RbNdBeO3 (P63/mmc, #194)
functional: PBEsol
f-electron excitation energy to the unoccupied bands in the Hubbard-I approximation: 6.0 eV

ThRhAs (P63mc, #186)
functional: PBE
density: 10.80 g/cm³
energy relative to the most stable decomposition products: -125 meV per atom
cohesion energy: 6.18 eV atom⁻¹
DOS at E_F: 0.17 per eV per atom

monoclinic RhBi2
functional: r2SCAN
volume per atom: 24.8 Å³ per atom
measured: volume 24.14 Å³/atom (diffraction)

RbRuOF4 (P21/m, #11)
functional: r2SCAN+rVV10
G: 23 GPa
elastic modulus: 52 GPa